Calculated properties

Measurements on HfPbO3 (Pbam) find a volume of 14.12 Å³/atom (diffraction). With PBEsol, we obtain for HfPbO3 (space group Amm2, #38) a mean atomic volume of 14.1 Å³/atom.

Calculations on Sn2Au (space group Pbca, #61) with LDA yield a near-Fermi-level density of states (DOS, window half-width ≈ 0.4 eV) of 0.351 states/eV per atom.

With PBE+D3(BJ), we obtain for a (010)-oriented surface of Al2GaP3 (space group Cc, #9) (5.8 Å film) a calculated lowest direct band-gap energy E_dir of 0.471 eV.

Calculations on the (010) surface of Ga3PAs2 (space group Imm2) (5.9 Å film) with PBEsol yield an electron affinity χ of 4.93 eV.

With PBEsol, we obtain for a (11-20)-oriented surface of MgCaLi4Si2 (space group R3m, #160) (9.0 Å film) an electron affinity χ of 3.27 eV.

Calculations on substitutional Au on the Ni site (Au_{Ni}) in Ni2Co3Si10 (space group P-1, #2) (1 in 4) with PBE yield a unit-cell parameter a of 3.833 Å, a cell length b of 6.647 Å, a lattice constant c of 8.653 Å, an average of the 8 shortest interatomic distances from the doping site of 2.531 Å and a lattice volume change on a per-atom basis of 3.464 %.

With MACE-MPA-0 (machine-learned potential), we obtain for IrAg3 (space group Pm-3m, #221) an enthalpy of mixing ΔH_mix with respect to pure Fm-3m iridium and Fm-3m silver of 382.7 meV atom⁻¹.

Experiment gives Pt (Fm-3m) a volume of 15.09 Å³/atom (diffraction). Calculations on Pt (space group Fm-3m, #225) with PBEsol yield a mean atomic volume of 15.0 Å³/atom.

Calculations on RuTiBa2O6 (space group P4/mmm, #123) with MACE-MPA-0 (machine-learned potential) yield a B0 of 163 GPa.

Calculations on substitutional Se on the S site (Se_{S}) in a sheet of TaS2 (1 in 24) with rev-vdW-DF2 (remark: doubtful) yield an E_vac − EF of 5.28 eV.

Calculations on ordered Si0.5Ge0.25Sn0.25 (space group Cm, #8) with PBEsol yield a closest atom–atom distance of 2.454 Å.

Calculations on a (100)-oriented surface of SnGe2 (space group C2/m, #12) (18.9 Å film, hydrogen-capped) with PBE+D3(BJ) (remark: doubtful: it includes the strain energy of another functional's geometry) yield a γ (relative to bulk and molecular H2) of 0.630 J m-2.

Measurements on bulk ZnS (4H, P63mc) find a band gap of 3.85 eV. Calculations on a (10-10)-oriented surface of 4H-ZnS (space group P63mc, #186) (10.0 Å film) with HSEsol yield a calculated band gap Eg of 2.95 eV.

With r2SCAN, we obtain for substitutional N on the C site (N_{C}) (site 3 of 5) in TaSi4C5 (space group P3m1, #156) (1 in 20) a near-Fermi-level density of states (DOS, window half-width ≈ 0.4 eV) of 0.185 states/eV per atom.

With PBE, we obtain for Nb2AsP (space group Pc) a closest atom–atom distance of 2.561 Å.

Calculations on a neutral native Mg interstitial (Mg_{i}) in D019 SnMg3 (24-atom cell) with PBEsol yield a near-Fermi-level density of states (DOS, window half-width ≈ 0.4 eV) of 0.367 states/eV per atom.